First-principles data

formula & space group & system & theory & result & experimental value \\
\hline
Pb₅SSe₃Te & R3m & - & N12 & calculated lowest direct bandgap 0.556 eV & - \\
Pb2SSe & I41/amd & - & DFT-HSE06 & calculated lowest direct bandgap 0.800 eV & PbS0.5Se0.5 (alloy, Fm-3m): band gap = 0.33 eV (300 K) \\
Al₇N₂P₅ & R3m & in the Ga₇N₂P₅ lattice & DFT-r2SCAN & calculated lowest direct bandgap 0.702 eV & - \\
Rb₂NaAuO & P4/mmm & in the K₂NaAuO lattice & SOGGA11 & calculated lowest direct bandgap 0.947 eV & - \\
orthorhombic SiS₂ & - & uniaxial [100] strain of +3% & DD-RSH-CAM & calculated lowest direct bandgap 5.631 eV & - \\
PbSi₆C₇ & I4̄m2 & - & rev-vdW-DF2 & calculated lowest direct bandgap 0.807 eV & - \\
Sn₆SiO₈ & F4̄3m & - & DD-r²SCANH+SOC & calculated lowest direct bandgap 3.138 eV & - \\
CsBr₂ & C2/m & - & B1WC & calculated lowest direct bandgap 3.115 eV & - \\
LiCuIn2Te4 & I-42m & - & DFT-HSE06 & calculated lowest direct bandgap 1.190 eV; directionally averaged hole effective mass (harmonic mean) 0.287 m_e & - \\
Zn₅SSe₄ & R3m & (112̄0) biaxial strain, ε∥ = +2.4%, ε⊥ = 0 & DFT-HSE06 & calculated lowest direct bandgap 2.239 eV & ZnS0.2Se0.8 (P63mc): band gap = 2.84 eV (nanostructure, UV-vis absorption edge) \\
La₄S₂TeSeH₄ & C2/m & - & DFT-HSE06 & calculated lowest direct bandgap 2.872 eV & - \\
γ-CsPbI3 & Pnma & -1% biaxial strain in the (001) plane & r²SCAN+SOC & calculated lowest direct bandgap 2.240 eV & - \\
MgTe & R3̄m & - & r²SCAN+D3(BJ) & calculated lowest direct bandgap 2.807 eV & MgTe (zincblende, F-43m): band gap = 3.4 eV (direct, low temperature) \\
BaSrTa₂N₂O₄ & I4mm & - & DFT-HSE06 & calculated lowest direct bandgap 2.644 eV & BaSrTa2N2O4 (alloy, Pm-3m): band gap = 1.95 eV (diffuse reflectance) \\
hexagonal diamond Si & P6₃/mmc & biaxial ε∥ = +2%, (112̄0) plane & DFT-PBEsol & calculated lowest direct bandgap 0.848 eV & unstrained Si (Fd-3m): smallest direct gap = 3.4 eV (300 K) \\
Sr2SeTe & P4/mmm & - & DFT-HSE06 & calculated lowest direct bandgap 2.704 eV & - \\
Li2Be2PSb & P4mm & - & DFT-HSE06 & calculated lowest direct bandgap 1.445 eV & - \\
Ga₃B₂P₅ & R3m & - & AK13 & calculated lowest direct bandgap 1.163 eV & - \\
CdSe & P42/mnm & on the lattice of CdS & DFT-HSE06 & calculated lowest direct bandgap 2.001 eV & unstrained CdSe (α, P63mc): band gap = 1.74 eV (298 K) \\
In₂PAs & R3m & - & HSE03 & calculated lowest direct bandgap 0.581 eV & - \\
MgAcGeBr & R3̄m & at 1 GPa & DD-PBE0 & calculated lowest direct bandgap 1.571 eV & - \\
InGaPAs & P2221 & - & r²SCAN0 & calculated lowest direct bandgap 1.961 eV & - \\
SeOF₂ & Pca2₁ & at 2 GPa & r²SCAN0 & calculated lowest direct bandgap 6.287 eV & - \\
NaSr₂InI₂Br₄ & P1 & at 2 GPa & DFT-r2SCAN & calculated lowest direct bandgap 3.582 eV & - \\
ScInW₂O₈ & P3̄m1 & - & DFT-r2SCAN & calculated lowest direct bandgap 3.645 eV & - \\
NiCrF₆ & R3̄ & - & DFT-HSE06 & calculated lowest direct bandgap 2.782 eV; max. atomic spin moment ms 1.817 Bohr magnetons & - \\
GaGeS & R3̄m & - & DFT-HSE06 & calculated lowest direct bandgap 0.717 eV & - \\
Al7As2Sb5 & R3m & - & DFT-HSE06 & calculated lowest direct bandgap 1.106 eV & - \\
ScInSe₂ & R3m & - & DFT-HSE06 & calculated lowest direct bandgap 1.859 eV & - \\
GaAl2As3 & Imm2 & at 3 GPa & DFT-HSE06 & calculated lowest direct bandgap 2.423 eV & - \\
LaAu2InO4 & P-3m1 & - & B3PW91 & calculated lowest direct bandgap 2.487 eV & - \\
Ga₅As₄Sb & R3m & at 1.5 GPa & DFT-HSE06 & calculated lowest direct bandgap 0.528 eV & - \\